First-principles data

Formula; Symmetry; Case; Method; Remark; Result; experimental value
BaSrGa4O8; P1; -; DFT-PBEsol; -; "calculated density 5.005 g/cm3; mean nearest-neighbour distance 1.943 Å; unit cell dimension a 5.251 Å; lattice parameter b 5.281 Å; c 8.667 Å; average distance from the Ga site to its 4 nearest neighbors 1.848 Å"; -
NbW2CN2; Amm2; -3% uniaxial strain along [100]; SCAN; -; D(E) averaged from about 0.2 eV below to about 0.2 eV above EF 0.292 states/eV per atom; -
CdHg3Mg4S2Se6; Cm; -1% axial strain in the [010] direction; DFT (r2SCAN); -; me* 0.11 m_e; -
Ti6CoPt; I4/mmm; (001) biaxial strain, ε = -1%; DFT (r2SCAN); -; calculated band-gap energy 0.00 eV; -
Ti3Ta2AlC2; P3m1; -; hybrid DFT (HSE06); -; calculated band-gap energy 0.00 eV; -
chalcopyrite-type ZnGeP2; -; -; DFT (r2SCAN); -; volume per atom 19.9 Å^3/atom; volume = 20.05 Å³/atom (diffraction)
NiVO4; P2/c; -; DFT (r2SCAN); -; formation energy -1.86 eV/atom; -
YBO2Se; Cmc2_1; -1.2% axial strain in the [010] direction; AM05; doubtful; hole eff. mass (directional harmonic avg.) 0.706 m_e; -
KMgBiCl6; P312; external pressure of 3 GPa; DFT (r2SCAN); -; "absorption edge at α = 10 μm⁻¹ 4.517 eV; optical reflectivity at a wavelength of 589 nm 10.62 %; RI at 589 nm 1.966; extinction coefficient k at 589 nm 0.000; RI at 193 nm 1.385; extinction coefficient k at 193 nm 1.468"; -
Ni9GeSb2; P4/mmm; -3% axial strain in the [001] direction; hybrid DFT (HSE06); -; "D(E) averaged from about 0.4 eV below to about 0.4 eV above EF 0.415 states/eV per atom; elastic strain energy 5.552 meV per atom; axial stress under uniaxial loading (tensile positive) -4.497 GPa"; -
Ti4Ag3Au5; I4mm; ordered, space group I4mm, 60% unlike pairs; TPSS; doubtful: it includes the strain energy of another functional's geometry; formation energy -0.20 eV/atom; -
CO2; C2/c; external pressure of 1.5 GPa; r2SCAN+D3(BJ); -; calculated band-gap energy 7.22 eV; -
AgSn2Se3; C2/m; C2/m order; SCAN+rVV10; -; D(E) averaged from about 0.4 eV below to about 0.4 eV above EF 0.356 states/eV per atom; -
Al5PAs4; R-3m; +1.2% axial strain in the [0001] direction; r2SCAN+D3(BJ); -; D(E) averaged from about 0.2 eV below to about 0.2 eV above EF 0.311 states/eV per atom; -
Mg2Zn3SeSTe3; C2221; -; TASK; -; me* 0.24 m_e; -
LuTi3N4; P6_3/mmc; -; hybrid DFT (HSE06); -; calculated band-gap energy 0.00 eV; -
TmCuGe; P6_3mc; -; DFT-PBEsol; -; total magnetic moment per atom 0.52 μB per atom; -
Ag4Au5Cu; P2/m; -; BEEF-vdW; -; D(E) averaged from about 0.2 eV below to about 0.2 eV above EF 0.254 states/eV per atom; -
In5GaP3Sb3; P3m1; -1.2% axial strain in the [0001] direction; DFT (r2SCAN); -; "unit cell dimension a 4.364 Å; c 21.16 Å; calculated density 5.242 g/cm3; mean nearest-neighbour distance 2.575 Å; minimum first-shell distance around Ga 2.356 Å; longest Ga–X distance (X = first-shell neighbor) 2.663 Å"; -
CsCuF6; R-3; (10-10) biaxial strain, ε = +0.5%; hybrid DFT (HSE06); -; volume per atom 18.1 Å^3/atom; -
Ga7P2As3Sb2; Cm; external pressure of 2 GPa; DFT (r2SCAN); -; "absorption edge at α = 10 μm⁻¹ 2.188 eV; optical reflectivity at a wavelength of 589 nm 37.67 %; RI at 589 nm 4.142; extinction coefficient k at 589 nm 0.375; RI at 193 nm 1.246; extinction coefficient k at 193 nm 2.715"; -
Lu2C; R-3m; -; DFT-PBEsol; -; K0 74 GPa; -
Sn4Hg2S3Te3; Pm; external pressure of 4 GPa; hybrid DFT (HSE06); -; volume per atom 27.4 Å^3/atom; -
NaMg2AlSeS3; Cm; (010) biaxial strain, ε = -2%; DFT-PBEsol; -; "elastic strain energy 2.317 meV per atom; direction-averaged in-plane stress σip (positive for tension) -0.694 GPa"; -
hexagonal C40 TiSi2; -; +1% axial strain in the [1-100] direction; hybrid DFT (HSE06); -; calculated band-gap energy 0.00 eV; unstrained TiSi2 (face-centred orthorhombic, Fddd): band gap = 0 eV (a metal, no gap)
V7Ir; Im-3m; -; hybrid DFT (HSE06); -; softest optical mode frequency at q = 0 (negative if unstable) 183.2 cm^-1; -
Rb2AgLaCl6; Fm-3m; -; DFT-PBEsol; -; volume per atom 31.2 Å^3/atom; -
Sc5Ga3N8; Cmm2; -; hybrid DFT (HSE06); -; calculated band-gap energy 2.18 eV; -
NiPt3Te4; Fmmm; +3% (001) biaxial strain, out-of-plane dimension fixed; DFT (r2SCAN); -; "D(E) averaged from about 0.2 eV below to about 0.2 eV above EF 0.143 states/eV per atom; elastic strain energy 22.18 meV per atom; direction-averaged in-plane stress σip (positive for tension) 4.360 GPa"; -
Hf2V3Rh; R-3m; -; AM05; -; D(E) averaged from about 0.2 eV below to about 0.2 eV above EF 0.712 states/eV per atom; -
β-Mg2V2O7; -; +1% axial strain in the [010] direction; hybrid DFT (HSE06); -; calculated band-gap energy 4.58 eV; -
InSeI; P3m1; same cell size and shape as InSeBr; r2SCAN+D3(BJ); -; hole eff. mass (directional harmonic avg.) 0.580 m_e; -